Computed values

When cubic ZnSe (+2.25% uniaxial strain along [110], other dimensions held) is calculated with r2SCAN, the static dielectric constant ε0 is 9.8. When unstrained ZnSe (F-43m) is measured, the static permittivity is 9.12 (300 K).
We ran SevenNet-0+D3(BJ) (machine-learned potential) on Mg4HgZnO6 (P-3m1) and found that its V/N is 10.2 A^3/atom.
When trigonal Sc3Al2GaN6 (P3m1) is calculated with rev-vdW-DF2, the CBM effective mass is 0.28 m₀.
We ran PBEsol on tetragonal Nb2WAu2 (I4/mmm) and found that its ρ(300 K) is 33.2 μΩ-cm.
When Sc3PtRh2Ga3 (P-62m) is calculated with PBEsol (remark: without LO-TO splitting), the highest Γ-point phonon frequency is 247 cm⁻¹.
We ran PET-OMat-S (machine-learned potential) on tetragonal Ru3Zn (I4/mmm) and found that its Hill shear modulus is 63.72 GPa, its VRH-averaged elastic modulus E is 175.2 GPa, its stiffness matrix element C11 is 277.6 GPa, its stiffness matrix element C12 is 230.1 GPa, its stiffness matrix element C13 is 189.6 GPa and its stiffness matrix element C33 is 324.8 GPa.
We ran HSE06 on Sr2BiSbO6 (R-3) (at 2 GPa) and found that its calculated lowest direct band-gap energy E_dir is 4.151 eV.
When trigonal TiSi3C4 (P3m1) (+2.4% uniaxial strain along [0001], other dimensions held) is calculated with MS-B86bl, the calculated lowest direct band-gap energy E_dir is 1.440 eV.
When orthorhombic CdBe4S2Se3 (Imm2) (+3% uniaxial strain along [010], other dimensions held) is calculated with PBEsol, the lowest Γ-point phonon frequency excluding acoustic modes (imaginary reported as negative) is 50.93 cm⁻¹, the mean clamped-ion dielectric constant is 6.222 and the direction-averaged n(0) is 2.494.
When tetragonal CuAl5 (I4/mcm) is calculated with r2SCAN, the ρ(300 K) is 11.6 μΩ-cm.
When monoclinic MgTiO3 (C2/m) is calculated with rigid-ion Morse (force field) (remark: doubtful: it relaxed to a cell whose proportions differ from the given one's by over 8%; without LO-TO splitting), the highest Γ-point phonon frequency is 815 cm⁻¹. Experiment gives MgTiO3 (R-3) a highest zone-centre phonon of 714 cm⁻¹ (powder, 293 K, Raman spectroscopy).
When BaCa3Te4 (P4/mmm) is calculated with PBEsol, the mh* (harmonic average over directions) is 0.317 m₀, the Hill shear modulus is 22.03 GPa, the VRH-averaged elastic modulus E is 55.24 GPa, the stiffness matrix element C11 is 64.47 GPa and the stiffness matrix element C12 is 34.89 GPa.
We ran PBEsol on weberite-type La3TaO7 (-0.5% uniaxial strain along [100]) (remark: without LO-TO splitting) and found that its highest Γ-point phonon frequency is 839 cm⁻¹.
When monoclinic In6N3S2O (C2/m) is calculated with vdW-DF3-opt2, the V/N is 16.2 A^3/atom.
We ran WC on Sr2ScRuO6 (Fm-3m) (remark: not the ground state; doubtful: it includes the strain energy of another functional's geometry) and found that its formation energy per atom is -2.78 eV per atom.
When rhombohedral CsLaO2 (R3m) is calculated with r2SCAN, the lattice parameter along the a axis is 3.754 Å, the c-axis lattice parameter is 20.91 Å, the crystallographic density Dx is 5.932 g/cc and the avg. NN distance rNN is 2.622 Å.
When Ti6O (P-31m) (-2% uniaxial strain along [11-20]) is calculated with r2SCAN, the V/N is 15.1 A^3/atom. Measurements on unstrained Ti6O (P-31m) find a volume of 15.43 Å³/atom (diffraction).
When cubic RuCoAl2 (Fm-3m) is calculated with r2SCAN, the crystallographic density Dx is 7.206 g/cc, the avg. NN distance rNN is 2.521 Å, the lattice parameter along the a axis is 5.821 Å and the average Co-site bond length (8 nearest neighbors) is 2.521 Å.
We ran rev-vdW-DF2 on hexagonal LaPtZn (P-6m2) and found that its stiffness matrix element C13 is 59.23 GPa, its stiffness matrix element C33 is 98.29 GPa, its stiffness matrix element C44 is 23.06 GPa, its Poisson's ratio (Hill) is 0.418, its polycrystalline longitudinal sound velocity is 3.324 km s⁻¹ and its transverse wave speed cT in a polycrystalline solid is 1.249 km s⁻¹.
When MgAl2Se4 (I-42m) is calculated with r2SCAN+D4, the CBM effective mass is 0.22 m₀.
We ran PBEsol+DMFT on tetragonal Mn3Si (P4/mmm) and found that its calculated energy gap is 0.00 eV. In the lab, Mn3Si (Fm-3m) shows a band gap of 0 eV (a metal, no gap).
When orthorhombic Sr3CaSe4 (Cmmm) is calculated with PBEsol0+SOC, the calculated energy gap is 3.42 eV.
When HfScIn (P4/nmm) is calculated with PBEsol, the V/N is 22.8 A^3/atom.
When monoclinic TaV5N3 (Cm) is calculated with PBEsol, the polycrystalline longitudinal sound velocity is 7.707 km s⁻¹, the transverse wave speed cT in a polycrystalline solid is 4.286 km s⁻¹ and the Debye temperature from elastic constants is 645.1 K.